Simulation summary

1. SnGe<sub>2</sub>O<sub>3</sub> (P4/mmm): MACE-MPA-0 (machine-learned potential) formation enthalpy -0.89 eV/atom
2. Cs<sub>2</sub>AgBiSb<sub>2</sub> (P-4m2): RPBE lowest optical-branch frequency at the BZ center (negative for an imaginary mode) 38.91 cm^-1
3. NaCl-type ScP: PBEsol volume 18.1 Å^3/atom; vs measured: volume 18.74 Å³/atom (diffraction)
4. GeSi<sub>5</sub>C<sub>5</sub>Sn (R3): RPBE hole effective mass m<sub>h</sub>* harmonically averaged over directions 0.581 m_0
5. Mg2ZnO3 (P-3m1), -1.2% biaxial strain in the (0001) plane: LDA volume 9.0 Å^3/atom
6. LiCaAlP<sub>2</sub> (Pmmm), biaxially strained by -2.25% in the (001) plane: PBE maximum distance from Al to its first-shell neighbors 2.443 Å, lattice strain perpendicular to the (001) planes 3.802 %
7. CrVS<sub>4</sub> (P-6m2), shear strain of +6.75% between the [11-20] and [0001] directions: PBE+D3(BJ) net spin moment 0.11 Bohr magnetons per atom
8. GeBi<sub>2</sub>S<sub>2</sub>Te<sub>2</sub> (I-4m2): PBE volume 28.6 Å^3/atom
9. orthorhombic CsAgCl<sub>2</sub>: PBE formation enthalpy -1.25 eV/atom
10. InGaBi<sub>2</sub> (P3m1): PET-OMat-S (machine-learned potential) volume 37.2 Å^3/atom
11. Zn<sub>2</sub>GaAl<sub>3</sub>O<sub>8</sub> (Cm), biaxially strained by -1.5% in the (010) plane: mBJ theoretical band-gap energy 4.08 eV
12. ZrPtGe (F-43m): PBE hole effective mass m<sub>h</sub>* harmonically averaged over directions 0.373 m_0, Hill shear modulus 61.39 GPa, VRH Young's modulus 161.4 GPa, elastic tensor component C<sub>11</sub> 206.8 GPa, elastic tensor component C<sub>12</sub> 114.3 GPa